1:2 ordered perovskite Ba3CaTa2O9 by HSE06 hybrid DFT => lattice constant a 5.901 Å, lattice constant c 7.297 Å; vs experiment: a = 5.903, c = 7.274 Å (powder, time-of-flight neutron diffraction)
Cd3Zn2S4Te (C2, #5), silver-for-cadmium substitution (Ag_Cd) (site 1 of 3), 1 in every 9 substituted by r2SCAN meta-GGA => lattice constant a 5.729 Å, lattice constant b 29.80 Å, lattice constant c 3.970 Å, mean distance from the doped site to its 4 nearest neighbours 2.638 Å, change in volume per atom -0.954 %
NiCO5 (P1, #1) by r²SCAN+rVV10 => lattice constant a 3.092 Å, lattice constant b 4.427 Å, lattice constant c 5.662 Å, density 3.298 g/cm³, mean distance to the nearest neighbour 1.357 Å, mean spacing of the layers 5.557 Å
Mn2FeCo (Pmm2), Cu substituting for Mn (next to 2 Co, 4 Fe and 6 Mn), 1 in 16 by DFT (PBEsol) (remark: doubtful) => lattice constant a 2.441 Å, lattice constant b 3.890 Å, lattice constant c 4.252 Å, mean distance from the doped site to its 12 nearest neighbours 2.455 Å, change in volume per atom 0.602 %
LaFeAl4 (Pmma, #51), cadmium-for-aluminum substitution (Cd_Al) (next to 6 Al, 2 Fe and 4 La), 1 in every 16 substituted by r2SCAN meta-GGA => lattice constant a 7.744 Å, lattice constant b 4.065 Å, lattice constant c 7.056 Å, mean distance from the doped site to its 12 nearest neighbours 3.045 Å, change in volume per atom 1.282 %
Cd3SnS2Se2 (Pmm2, #25) by r2SCAN meta-GGA => lattice constant a 4.002 Å, lattice constant b 5.661 Å, lattice constant c 7.989 Å, density 6.220 g/cm³, mean distance to the nearest neighbour 2.790 Å, mean distance from Se to its 6 nearest neighbours 2.856 Å
CaYPt4Sn2 (P-6m2, #187) by r2SCAN meta-GGA => lattice constant a 4.533 Å, lattice constant c 9.131 Å
Ru2CoAl3 (P4/mmm, #123) by r2SCAN meta-GGA => lattice constant a 2.938 Å, lattice constant c 8.807 Å